Simulation summary

Ga3BP4 (P-4m2), +1.5% biaxial strain in the (001) plane by LDA → mean atomic volume 18 Å³ per atom
ordered Cs0.5Rb1.5Te (P-4m2, No. 115) by vdW-DF → directionally averaged hole effective mass (harmonic mean) 2.215 m_e
Pd9AlIn2 (Immm), +0.8% biaxial strain in the (001) plane by PBEsol → mean atomic volume 15 Å³ per atom
HfVInC (P-3m1, No. 164) by PBEsol (remark: without LO-TO splitting) → highest-frequency Γ mode without LO–TO splitting 656 cm^-1
TiIrPdCu (F-43m) by PET-OMAD-S (machine-learned potential) → minimum optical phonon frequency ω_min at the Γ point (imaginary modes negative) 146.2 cm^-1
ScInAl2O6 (P-3m1, No. 164) by r2SCAN → average electron effective mass 0.46 m_e
ordered Ge0.125Si0.875 (Cm, No. 8) by HLE17 → calculated band gap 1.5 eV
W2Mo4Co3Ru (Amm2, No. 38) by SevenNet-l3i5 (machine-learned potential) → frequency of the highest optical mode at Γ in the computed cell 209.1 cm^-1
W3Mo5 (P4/mmm) by MACE-MPA-0 (machine-learned potential) (remark: without LO-TO splitting) → highest-frequency Γ mode without LO–TO splitting 254 cm^-1
PtRh4Au4 (I4/mmm, No. 139) by PBEsol → formation energy from the elements 0.2 eV/atom
ordered Sc0.5Al0.5N (P4/mmm, No. 123), -0.8% isotropic strain within the (001) plane by PBEsol (remark: without LO-TO splitting) → highest-frequency Γ mode without LO–TO splitting 624 cm^-1
Sr2AgSi (Amm2) by PBEsol+SOC → density of states within about 0.2 eV of the Fermi energy 0.611 states/eV per atom, mean Fermi speed 3.301 10⁵ m/s
MgScPtAu (F-43m, No. 216) by PET-MAD-S 1.6 (machine-learned potential) → bulk modulus B0 100 GPa
Ca3W2N6 (I4/mmm, No. 139) by PET-OMat-S (machine-learned potential) → formation energy from the elements -1.0 eV/atom
ZnTe (F-43m), +4.5% shear strain between [001] and [110] by LDA (remark: without LO-TO splitting) → highest-frequency Γ mode without LO–TO splitting 192 cm^-1; vs observed: unstrained ZnTe (zinc blende, F-43m): highest zone-centre phonon 177 cm⁻¹ (single crystal, 300 K, off-resonance Raman)
La3Zn2Si (P4/mmm, No. 123) by PBEsol → (ρλ)_c 20.63 10⁻¹⁶ Ω m²